crystal & symmetry & system & theory & remark & result & measured \\
\hline
PtAl$_3$ & Pnma, No. 62 & (110) facet, 7.6 Å thick layer & v2-sregTM & - & density of electronic states g(E) within roughly 0.2 eV on either side of the Fermi level 0.384 states/eV per atom & - \\
Hf$_3$Ni$_4$Ge$_2$Si$_2$ & Immm, No. 71 & - & AM05 & - & theoretical bandgap 0.00 eV & - \\
Hf$_4$O & R-3, No. 148 & - & r2SCAN meta-GGA & - & lattice constant a 5.565 Å; length of lattice vector c 30.55 Å & - \\
zircon scandium vanadate & - & - & MVS & - & theoretical largest spacing between adjacent energy levels near the Fermi level 3.083 eV; theoretical HOMO-LUMO energy gap ΔE$_{HL}$ 3.083 eV & optical gap 3.49 eV (77 K, lowest band of the luminescence excitation spectrum) \\
LaY$_4$Al$_2$ & - & (11-20)-oriented film, film thickness ~8 Å, plane indexed on the ordered lattice, Cd replacing the outermost Al atoms & r2SCAN meta-GGA & - & work function φ 3.32 eV & - \\
Ga4BAs3Sb2 & Cm & - & r2SCAN meta-GGA & - & lattice constant a 13.32 Å; b 4.004 Å; length of lattice vector c 9.821 Å & - \\
fergusonite yttrium orthovanadate & - & Ag at the vanadium position ($\mathrm{Ag_{V}}$), 1/4 substitution & r²SCAN0 & doubtful & theoretical largest spacing between adjacent energy levels near the Fermi level 2.500 eV & undoped YVO4 (I41/amd): band gap 3.8 eV \\
triiron aluminide (Fe$_3$Al) & P6$_3$/mmc, No. 194 & (0001) facet, 10.3 Å thick layer & MGGAC & - & magnetic moment 1.96 μB/atom & - \\
NiAs-type MgTe & P63/mmc & Si substituting for Mg, 12.5% Si & HSE06 hybrid DFT & - & lattice constant a 4.183 Å; length of lattice vector c 6.857 Å; mean distance between the dopant and its 6 nearest neighbours 2.940 Å; relative change in volume per atom -0.427 % & - \\
Ga$_2$SSe$_2$ & Cm, No. 8 & (010) facet, 11.3 Å thick layer & HSE12s & - & theoretical bandgap 2.79 eV & - \\
FeSb2O6 & - & (100) film, about 9 Å thick, with Se for the outermost O & DFT-LDA & - & maximum local spin moment 3.713 Bohr magnetons & - \\
AgZnGaS$_3$ & Cm, No. 8 & - & HISS & - & theoretical min. direct gap 2.447 eV & - \\